Computed values

Y2RhGa (P21/m)
functional: DFT-r2SCAN
net magnetic moment μ: 0.00 μB per atom

PdVTi2 (P42/mmc, tetragonal)
functional: DFT-r2SCAN
largest atom-resolved magnetic moment: 1.34 μ_B
μ0M: 0.00 T
unsigned degree of spin polarisation at EF: 0.00 %
energy change from FM to the most stable non-FM ordering: -55 meV per magnetic atom

Ta3NbRu2 (Cmmm)
functional: DFT-r2SCAN
atomic volume: 16.3 Å3/atom

Bi3Cd5O12 (P-62m)
functional: DFT-r2SCAN
incompressibility: 119 GPa

CrGa15Si16O48 (Cm, monoclinic)
functional: DFT-r2SCAN
D_calc: 4.20 g/cm^3
formation energy with respect to competing phases: 90 meV per atom
atomisation energy per atom: 5.65 eV atom⁻¹

FeCaO3 (Pnma, orthorhombic), (010) slab
functional: DFT-r2SCAN
remark: on the CaO side of (010), next to Ca and O
dissociative chemisorption energy of H2 with fragments on neighbouring sites at the r²SCAN level: 0.30 eV

MgCa2AsN (P21/m, monoclinic)
functional: DFT-HSE06
calculated band-gap energy: 1.78 eV

MoTaN (P4/nmm, tetragonal)
functional: DFT-r2SCAN
rigidity modulus: 184 GPa
Young's modulus: 465 GPa

Mg2BaCl6 (P-31m, trigonal)
functional: r²SCAN+rVV10
incompressibility: 35 GPa

Cu7HoLa8O24 (Pm-3m, cubic)
functional: r²SCAN+U
D_calc: 7.37 g/cm^3
formation energy with respect to competing phases: 98 meV per atom
electronic density of states at the Fermi level N(EF): 0.06 per eV per atom

CoNi8Tl7Na8F48 (P312, trigonal), (111) slab
functional: DFT-r2SCAN
remark: may be polar
specific surface energy: 0.46 J m-2

Cd31RuSe32 (P1), (001) surface
functional: DFT-r2SCAN
specific surface energy: 0.31 J m-2

ordered Cd0.8Zn0.2Te (R3m, rhombohedral)
functional: DFT-HSE06
calculated smallest direct band-gap energy Eg,dir: 1.53 eV
calculated Eg^SOC: 1.22 eV
observed: Cd0.8Zn0.2Te (alloy, F-43m): optical gap = 1.57 eV (300 K, transmission cut-on energy, optical transmission); Cd0.8Zn0.2Te (alloy, F-43m): band gap = 1.57 eV (300 K, optical transmission cut-on)

HfTeS (P3m1, trigonal)
functional: rev-vdW-DF2
net magnetic moment μ: 0.00 μB per atom

Gd2S3-type Y2O3 (Pnma, orthorhombic), (100) slab
functional: DFT-r2SCAN
specific surface energy: 0.90 J m-2
observed: Y2O3 (cubic, Ia-3): mean surface energy = 1.66 J/m² (surface enthalpy)

Rb6CdO4 (P63mc)
functional: DD-RSH-CAM with spin-orbit coupling
calculated DD-RSH-CAM minimum direct gap minus fundamental gap: 0.06 eV

GdSeO3Cl (Pnma, orthorhombic)
functional: PBEsol, at the ground state's structure
estimated EC − E_5d(Ce³⁺): 0.32 eV

Rh4SnSb3 (Pm), neutral Sb vacancy, Sb-rich
functional: DFT-r2SCAN
formation energy: 2.73 eV

YSF (Cmcm)
functional: DFT-HSE06
calculated band-gap energy: 4.13 eV

CaCo2O4 (Pnma)
functional: DFT-r2SCAN
net magnetic moment μ: 0.00 μB per atom

ordered NiGe0.0625Si0.9375O3 (P1, triclinic)
functional: r²SCAN+U
incompressibility: 125 GPa

ZnCd2S3 (Imm2, orthorhombic)
functional: DFT-r2SCAN
D_calc: 4.59 g/cm^3
formation energy with respect to competing phases: 12 meV per atom
atomisation energy per atom: 2.93 eV atom⁻¹

Al8Cr4Ho (I4/mmm, tetragonal), (100) slab
functional: RPBE
ΔE_ads of undissociated H2 at the RPBE level: -0.32 eV

defect chalcopyrite HgIn2Te4 (I-4)
functional: r²SCAN+rVV10
minimum swap energy ΔE_swap over pairs of unlike atoms: 0.19 eV